Computed values

## SnNi₃Ge₂ [P6/mmm, No. 191]
PET-OMat-S (machine-learned potential) results
bulk modulus B_0: 129 GPa

## BaSrIrNiO₆ [F-43m, No. 216]
vdW-DF-C09 results
maximum local spin moment: 1.675 μB

## Ag4TiTeS3 [Cm]
PET-OMat-S (machine-learned potential) results
polycrystalline transverse sound velocity: 1.642 km/s
θ_D from elastic constants: 189.3 K

## ordered CaS₀.₅Te₀.₅ [R3m, No. 160]
DFT-LDA results
calculated band gap E_g: 2.16 eV

## BaPb₂F₆ [Immm, No. 71]
r2SCAN+rVV10 results
remark: doubtful
reciprocal of the direction-averaged inverse hole effective mass: 2.795 m0

## AgCuAl₂ [R3m, No. 160]
revTPSS results
N(E) within ~0.2 eV of E_F: 0.363 states/eV per atom

## BaRh₂Ge₂ [I4/mmm, No. 139]
BEEF-vdW results
calculated band gap E_g: 0.00 eV

## Cu₃AsSeS₃ [R3m, No. 160]
HSE06 hybrid DFT results
N(E) within ~0.4 eV of E_F: 0.188 states/eV per atom
ΔH_mix relative to Cu₃AsS₄ (P-43m) and Cu₃AsSe₄ (P-43m): 5.782 meV/atom

## ordered Mg₀.₅Cd₀.₅PtIn [P-4m2, No. 115], -2% biaxial strain in the (001) plane
HSE06 hybrid DFT results
remark: doubtful
elastic strain energy: 1.142 meV/atom

## SrCaAgBi [F-43m, No. 216]
DFT (PBEsol) results
heat of formation: -0.62 eV/atom

## In₆P₂As₃Sb [P-4m2, No. 115]
r2SCAN meta-GGA results
volume per atom: 28.6 Å3/atom

## ordered Mn₂FeGe₀.₅Si₀.₅ [P-4m2, No. 115], at 4 GPa
DFT (PBEsol) results
remark: doubtful
N(E) within ~0.2 eV of E_F: 0.384 states/eV per atom
spin polarization near E_F: 62.76 %
maximum local spin moment: 2.306 μB

## CsYIn₂Br₆ [R3, No. 146], on the lattice of CsLaIn2Br6
evGW0@r2SCAN results
calculated smallest valence-to-conduction band gap at the same k-point: 5.738 eV

## BeMn₃Se₄ [R3m, No. 160], on the lattice of BeZn3Se4
DFT-LDA results
magnetic moment: 1.70 μB/atom

## CaMgSe₂ [R-3m, No. 166]
r2SCANh results
calculated band gap E_g: 3.47 eV

## ZrTiPd [P4/nmm, No. 129], -0.8% biaxial strain in the (001) plane
HSE06 hybrid DFT results
lowest optical phonon frequency at Γ (imaginary shown as negative): 81.23 cm^-1

## NaLi₂V₃O₆ [Cm, No. 8]
HSE06 hybrid DFT results
calculated band gap E_g: 1.48 eV

## ordered Mg₀.₅Zn₀.₅Se [P-4m2, No. 115]
GW (G0W0 from HSE06) results
calculated band gap E_g: 3.59 eV

## B20 manganese monosilicide, +1.5% biaxial strain in the (001) plane
r2SCAN meta-GGA results
calculated band gap E_g: 0.00 eV
lab value: unstrained MnSi (P213): band gap = 0 eV (a metal, no gap)

## CuAl [P4/mmm, No. 123]
HSE06 hybrid DFT results
N(E) within ~0.2 eV of E_F: 0.261 states/eV per atom
Fermi-surface average of v_F: 9.948 10⁵ m/s

## lanthanum niobate [I4₁/a, No. 88]
MACE-MPA-0 (machine-learned potential) results
volume per atom: 14.5 Å3/atom
lab value: LaNbO4 (C2/c): volume = 13.85 Å³/atom (diffraction)

## CaSbN [P21/m]
DFT (PBEsol) results
calculated band gap E_g: 0.00 eV

## hexagonal dicobalt germanide
DFT (PBEsol) results
volume per atom: 11.1 Å3/atom

## LuNi₄Sn [F-43m, No. 216]
r2SCAN meta-GGA results
electron-phonon resistivity at 300 K: 40.2 μΩ cm

## NbCo₅ [P-62m, No. 189], on the lattice of MnCo5
DFT (PBEsol) results
magnetic moment: 0.55 μB/atom

## LaAgCdAs2 [P3m1]
DFT (PBEsol) results
C13: 46.99 GPa
C33: 114.4 GPa
C44: 16.06 GPa
Poisson's ratio (Voigt–Reuss–Hill average): 0.331
longitudinal acoustic velocity (polycrystalline average): 3.927 km/s
polycrystalline transverse sound velocity: 1.976 km/s

## RhAuAg₄ [Pmmm, No. 47]
DFT (PBEsol) results
mass per unit volume: 12.53 g/cm³
mean nearest-neighbor separation: 2.776 Å
a-axis lattice constant: 2.784 Å
b: 4.050 Å
lattice constant c: 8.594 Å
avg. NN distance at the Au site (12 neighbors): 2.858 Å

## Au3Ag2 [I4/mmm]
r2SCAN meta-GGA results
remark: without LO-TO splitting
highest phonon wavenumber at q = 0 (without LO–TO splitting): 149 cm^-1

## LaCd₅ [P6/mmm, No. 191]
DFT (PBEsol) results
volume per atom: 23.4 Å3/atom

## Ti₂Cu₃ [C2/m, No. 12], on the lattice of Ti2Pd3
HSE06 hybrid DFT results
remark: doubtful: it relaxed to a cell whose proportions differ from the given one's by over 8%
N(E) within ~0.2 eV of E_F: 0.600 states/eV per atom

## tetrataenite (NiFe), +1.5% biaxial strain in the (110) plane
EAM (force field) results
elastic strain energy: 6.147 meV/atom
mean in-plane normal stress in the tension-positive convention: 5.686 GPa

## Ni₂AuGa [P4/mmm, No. 123], -2.4% biaxial strain in the (001) plane
HSE12s results
calculated band gap E_g: 0.00 eV